DFT results

* Sc<sub>3</sub>Hf<sub>2</sub>AlRh<sub>6</sub> in Immm, No. 71, ε<sub>biax</sub> = -3.6% in the (010) plane: r2SCAN density of states within about 0.4 eV of the Fermi energy 0.440 states/eV per atom, energy relative to the unstrained structure 4.769 meV atom⁻¹, average in-plane stress (tensile positive) -2.805 GPa
* Ti<sub>2</sub>Au<sub>3</sub> in C2/m, No. 12: EAM (force field) volume per atom 18 Å3/atom
* SrPbSn<sub>2</sub>O<sub>6</sub> in R3, No. 146: r2SCAN a 5.577 angstrom, lattice parameter c 16.86 angstrom, mass density 6.892 g cm⁻³, mean NN distance 2.135 angstrom, d<sub>min</sub>(Pb–first shell) 2.356 angstrom, maximum first-shell Pb–neighbour separation r<sub>max</sub> 2.356 angstrom
* BaCa<sub>2</sub>Zn in P4/mmm, No. 123: PBEsol enthalpy of formation -0.1 eV/atom
* La2AlGaO6 in R-3: PBEsol enthalpy of formation -3.1 eV/atom
* Ti4CN in I-4m2: OFR2 density of states within about 0.2 eV of the Fermi energy 0.509 states/eV per atom
* Ta3VSn4 in Amm2: PBEsol polycrystalline longitudinal elastic wave velocity v<sub>l</sub> 3.986 km/s, speed of sound (shear waves, polycrystal) 2.018 km/s, θ<sub>D</sub> from the mean sound velocity 243.0 K
* Heusler TaCo<sub>2</sub>Al, ε<sub>biax</sub> = -2.25% in the (001) plane: HSE06 min. optical phonon freq. at Γ (imag. as negative) 200.6 cm^-1
* TiAl3-type VPt<sub>3</sub>, uniaxial [110] strain of +1.5%: r2SCAN+D3(BJ) volume per atom 15 Å3/atom [experiment: unstrained VPt3 (I4/mmm): volume 14.36 Å³/atom (diffraction)]
* NbRh3 in Pm-3m, +3% biaxial strain in the (110) plane, other dimensions held: PET-OMat-S (machine-learned potential) min. optical phonon freq. at Γ (imag. as negative) 94.34 cm^-1
* AgAuCuPSe4 in I-4: SCAN0 theoretical band gap 1.9 eV
* t-ZrO<sub>2</sub>, shear strain of +3% between the [100] and [001] directions: HSE06 theoretical band gap 5.7 eV [experiment: unstrained ZrO2 (tetragonal, P42/nmc): band gap 5.8 eV]
* Co<sub>3</sub>IrPt<sub>8</sub> in C2/m, No. 12: PBEsol volume per atom 14 Å3/atom
* Mg<sub>3</sub>Zn<sub>3</sub>S<sub>2</sub>Te<sub>4</sub> in Cm, No. 8: vdW-DF2 enthalpy of formation -0.9 eV/atom
* BaSr<sub>3</sub>Mg<sub>2</sub>Sb<sub>4</sub> in Cm, No. 8: LDA enthalpy of formation -1.0 eV/atom
* NaMg<sub>2</sub>AlSe<sub>4</sub> in I-42m, No. 121: r2SCAN average κ<sub>L</sub> at room temperature 4.804 W/m-K, lattice contribution to the thermal conductivity normal to the c axis at room temperature 4.875 W/m-K, lattice contribution to the c-axis thermal conductivity at room temperature 4.662 W/m-K, average κ<sub>L</sub> at room temperature (isotopically pure) 4.924 W/m-K